First-principles data

We ran PBEsol on cubic ordered Ba0.5Sr0.5Zr0.5Ti0.5O3 (space group F-43m) and found that its shear modulus (Hill average) is 99.66 GPa, its Young's modulus (Hill average) is 250.9 GPa, its highest zone-centre vibration of the computed cell is 808.0 cm⁻¹, its Poisson's ratio (Hill average) is 0.259, its longitudinal speed of sound in a polycrystal is 7.286 km/s and its transverse speed of sound in a polycrystal is 4.155 km/s.

We ran PBE+D3(BJ) on a freestanding sheet of alpha-SnO (4-layer) and found that its computed band gap is 0.23 eV. Experimentally, SnO (P4/nmm) has an optical gap of 4.2 eV (nanostructure, 1 layer, electron energy-loss onset).

When the neutral O_i defect in ferroelectric TaLiO3 (40-atom supercell, elemental reference states) is calculated with optB88-vdW (remark: doubtful: it includes the strain energy of another functional's geometry), the defect formation energy is 1.26 eV.

When a rock-salt CaSe(001) slab (space group Fm-3m) (14.7 Å thick film) is calculated with PBE, the surface energy is 0.37 J/m2.

We ran PBE+D3(BJ) on the Sb_Mo defect in hexagonal MoTaS4 (space group P-6m2) (substitution level 1/4) (remark: doubtful) and found that its density of states within about 0.4 eV of the Fermi level is 0.451 states/eV per atom.

When the Sb_As defect (site 1 of 2) in rhombohedral Sn4As3 (space group R-3m) (substitution level 1/12) is calculated with r2SCAN, the substitution energy is 0.28 eV.

We ran PBE on an orthorhombic W3GeSi5(010) slab (space group Fmm2) (20.7 Å thick film) and found that its computed band gap is 0.00 eV.

We ran WC on orthorhombic VTiO4 (space group Pnc2) and found that its net moment is 0.17 μB/atom.

We ran PET-OMat-S (machine-learned potential) on the neutral V_Cr defect in C15 Cr2Nb (in the chromium-rich limit, using a cell of 24 atoms) and found that its defect formation energy is 2.57 eV.

We ran LDA on the (100) surface of Sb2Te3 (space group Immm) (6.5 Å film) and found that its computed band gap is 0.00 eV. Experimentally, bulk Sb2Te3 (rhombohedral tetradymite-type, R-3m) has a band gap of 0.26 eV (4.2 K, tunnelling spectroscopy).

We ran PBE on trigonal Sn3CGe2 (space group P3m1) and found that its lattice constant a is 4.127 Å and its lattice constant c is 10.29 Å.

When the neutral V_Sr defect in monoclinic TiSrGeO5 (space group P2_1/c) (32-atom supercell) is calculated with r2SCAN, the largest spin moment on one atom is 0.611 μB.